Calculated properties

Formula	Symmetry	Case	Method	Result	lab value
β-NaFeO2-type ZnGeN2	-	+2% uniaxial deformation along [001], cell otherwise fixed	hybrid DFT (HSE06)	theoretical lowest direct band-gap energy E_dir 3.041 eV	ZnGeN2 (Pna21): band gap = 3.4 eV (vapor-liquid-solid grown, photoluminescence)
LiNaBi2S4	P2/m, no. 10	-	DSH	theoretical lowest direct band-gap energy E_dir 2.237 eV	-
SeO3	P-42_1c, no. 114	at a pressure of 6 GPa	GW (G₀W₀@r2SCAN)	theoretical lowest direct band-gap energy E_dir 5.101 eV	-
ZnO	R3m, no. 160	ε_biax = -2% in the (10-10) plane	hybrid DFT (HSE06)	theoretical lowest direct band-gap energy E_dir 2.412 eV; strain energy per atom 6.290 meV/atom; mean in-plane stress (negative in compression) -3.973 GPa	unstrained ZnO (P63mc): band gap = 3.2 eV (300 K)
CsBiS2	R3m, no. 160	in the unit cell of CsBiSe2	B3PW91	theoretical lowest direct band-gap energy E_dir 2.604 eV	unstrained CsBiS2 (β, CsSbS2 type, P21/c): band gap = 1.43 eV
C6H6BFO2	P2_1/c, no. 14	(010)-plane biaxial strain: +2%, cell clamped out of plane	MS1	theoretical lowest direct band-gap energy E_dir 4.213 eV	-
C5H5FIN	P2_1/m, no. 11	-	optB86b-vdW	theoretical lowest direct band-gap energy E_dir 1.995 eV	-
Se	C2/c	-	DFT-LDA	theoretical lowest direct band-gap energy E_dir 0.821 eV	Se (P3221): smallest direct gap = 1.95 eV (at an unstated temperature)